First-principles data

At the DFT (PBEsol) level, S-site As (As_S) in Mg3SSeTe (#44) (1-in-5 replacement) shows a net spin magnetisation per cell of 0.999 μ_B and a largest local magnetic moment (spin contribution) of 0.300 μ_B.

At the DFT (PBE) level, a 2D slab of WSSe (#164) (1 ML) (remark: doubtful) shows a CBM depth below vacuum of 3.95 eV.

At the PBE+D3(BJ) level, a (10-10)-oriented NiAs-type SnCu surface (7.1 Å thick film) (remark: doubtful) shows a density of states N(E) averaged over approximately EF ± 0.2 eV of 0.606 states/eV per atom.

According to TASK, CdHgTe2 (#115) has a calculated E_gap of 0.86 eV.

At the HSE06 hybrid DFT level, a (11-20) film of ScAlN2 (about 9 Å thick ({110} on the underlying cubic axes)) shows a CBM depth below vacuum of 2.24 eV.

At the DFT-LDA level, zirconium nitride (#194) shows a density of states N(E) averaged over approximately EF ± 0.4 eV of 0.270 states/eV per atom.

According to DFT (PBEsol), In substituting for Ge in GeFe2O4 (I41/amd) (1 in 4) has a density of states N(E) averaged over approximately EF ± 0.4 eV of 0.461 states/eV per atom, a spin polarization near the Fermi level of -94.47 %, a net spin magnetisation per cell of 33.01 μ_B and a largest local magnetic moment (spin contribution) of 3.632 μ_B.

At the SevenNet-0 (machine-learned potential) level, a (110)-oriented 3C-aluminum nitride surface (6.2 Å thick film) shows an E_surf of 2.17 J m⁻².

At the SevenNet-l3i5 (machine-learned potential) level, ilmenite-type magnesium metastannate (#148) shows a mean atomic volume of 11.7 A^3/atom.

At the r2SCAN meta-GGA level, a (11-20)-oriented Si3Ge2Sn surface (#156) (slab thickness 6.0 Å, H-passivated) shows a CBM depth below vacuum of 3.16 eV.

According to DFT (PBEsol), TiGeSi (C2/c) has a cell length a of 4.879 angstrom, a lattice parameter b of 8.362 angstrom, a length of lattice vector c of 4.952 angstrom, a crystallographic density Dx of 5.606 g/cm3, an avg. NN distance rNN of 2.565 angstrom and an angle β between the conventional lattice vectors a and c of 119.4 °.

At the DFT (PBEsol) level, a (001)-oriented FeB-type titanium monosilicide surface (#62) (5.0 Å thick film) shows a density of states N(E) averaged over approximately EF ± 0.2 eV of 1.221 states/eV per atom.

At the HSE06@PBE level, Te-site S (S_Te) (site 2 of 4) in InGa3Te4 (#156) (1-in-16 replacement) shows a calculated largest eigenvalue gap in the neighborhood of the Fermi level of 0.662 eV and a calculated highest occupied to lowest unoccupied eigenvalue gap of 0.662 eV.

At the DFT (PBE) level, InGaNSb (#160) shows a density of states N(E) averaged over approximately EF ± 0.2 eV of 0.226 states/eV per atom.

At the SevenNet-l3i5+D3(BJ) (machine-learned potential) level, Zn-site Mg (Mg_Zn) in Cd2ZnTe3 (#156) (1-in-4 replacement) shows an energy of substitution of -0.89 eV.

At the DFT (PBEsol) level, a (110)-oriented fluorite-type nickel disilicide surface (7.7 Å thick film) (remark: doubtful: it includes the strain energy of another functional's geometry) shows an E_surf of 1.38 J m⁻².

As measured, CdS (F-43m) has a formation enthalpy of -148 kJ/mol (give or take 0.022, at 298 K, by oxide melt solution calorimetry). At the RPBE level, hawleyite (cadmium sulfide) (remark: doubtful: it includes the strain energy of another functional's geometry) shows a ΔHf of -0.62 eV per atom.

At the MACE-MPA-0 (machine-learned potential) level, a (010)-oriented cotunnite-type calcium hydride surface (#62) (5.3 Å thick film) shows an E_surf of 0.78 J m⁻².

At the HSE06@PBE level, a (11-20)-oriented Ca2SbCl surface (#156) (9.2 Å thick film) shows an E_vac − E_VBM of 4.37 eV.

As measured, TiO2 (C2/m) has a band gap of 3.0 eV (TiO2 (B), n-type). According to DFT (PBE), TiO2(B) (C2/m) has a calculated E_gap of 2.76 eV.

At the r2SCAN meta-GGA level, a neutral missing Re atom (v_Re) (site 3 of 3) in Re7B3 (#186) (40-atom host supercell, Re-rich regime) shows an E_f of 2.04 eV.

When Al0.5In0.5P (alloy, F-43m) is measured, the smallest direct gap is 2.69 eV (film, 5 K). At the HSE06@PBE level, AlInP2 (#115) shows a calculated E_gap of 2.26 eV.

At the DFT (PBEsol) level, a (11-20)-oriented TaPbSe2 surface (#187) (5.1 Å thick film) shows an avg. NN distance rNN of 2.643 angstrom, a film thickness measured between the outermost atomic centers of 3.823 angstrom and a minimum atomic pair distance r_min of 2.490 angstrom.

According to PBE+D3(BJ), W-site Nb (Nb_W) (site 3 of 3) in TaW3S4Se4 (#156) (1-in-9 replacement) (remark: doubtful) has a density of states N(E) averaged over approximately EF ± 0.4 eV of 0.281 states/eV per atom.